DFT results

ScTiN2 (No. 123), at a pressure of 5 GPa by DFT-r2SCAN => density of electronic states g(E) within roughly 0.2 eV on either side of the Fermi level 0.279 states/eV per atom, avg. Fermi velocity vF 6.726 10⁵ m/s
Sr2N (R-3m), +1% uniaxial strain along [0001], other dimensions held by DFT-r2SCAN => density of electronic states g(E) within roughly 0.2 eV on either side of the Fermi level 0.286 states/eV per atom, avg. Fermi velocity vF 5.207 10⁵ m/s, strain energy 0.416 meV/atom, stress along the uniaxial loading direction (positive for tension) 0.447 GPa
TaTi3Si4 (No. 47), +1% uniaxial strain parallel to [001] by DFT-PBEsol => density of electronic states g(E) within roughly 0.2 eV on either side of the Fermi level 0.559 states/eV per atom, strain energy 0.482 meV/atom, stress along the uniaxial loading direction (positive for tension) 1.464 GPa
CdI2-type FeBr2, -2% uniaxial strain parallel to [11-20] by rev-vdW-DF2 => density of electronic states g(E) within roughly 0.2 eV on either side of the Fermi level 0.913 states/eV per atom, avg. Fermi velocity vF 1.267 10⁵ m/s, spin polarization near the Fermi level -100 %, max. atomic spin moment ms 3.447 μB, strain energy 1.853 meV/atom, stress along the uniaxial loading direction (positive for tension) -1.231 GPa; vs measured: unstrained FeBr2 (CdI2-type, P-3m1): ordered moment 4.4 μB (for Fe)